Simulation summary

We ran DFT-LDA on a (11-20) slab of Co2PBr (P-6m2, #187) (4.8 Å thick film) and found that its density of states within about 0.2 eV of the Fermi level is 0.802 states/eV per atom, its spin polarisation near the Fermi level is -43.91 % and its largest spin moment on one atom is 1.002 μB.
When the (110) surface of SnSeS (Imma) (8.0 Å film) is calculated with HSE06@PBE, the computed band gap is 1.47 eV. In experiments on SnSeS (alloy, P-3m1), the band gap is 1.59 eV (nanostructure, diffuse reflectance).
When a sheet of SrFI (P4/nmm) (2 layers) is calculated with PBE+D3(BJ), the electron affinity is 2.21 eV.
When CsRbSnI2Br4 (I-4m2, #119) is calculated with revTPSS, the volume is 40.1 Å³ per atom.
We ran GGA-PBE on Zr2Ga (I4/mcm, #140) and found that its density of states within about 0.4 eV of the Fermi level is 1.026 states/eV per atom.
We ran PBE+D3(BJ) on a two-dimensional crystal of niobium(IV) sulfide (R-3m, #166) (number of layers: 3) and found that its density of states within about 0.2 eV of the Fermi level is 0.573 states/eV per atom.
When PtSeS (P21/c, #14) is calculated with MACE-MPA-0 (machine-learned potential) (remark: doubtful: it relaxed to a cell whose proportions differ from the given one's by over 8%), the volume is 25.4 Å³ per atom.
We ran GGA-PBEsol on a (100) slab of Fe3Co (Pmma, #51) (4.0 Å thick film) and found that its surface energy is 2.73 J/m².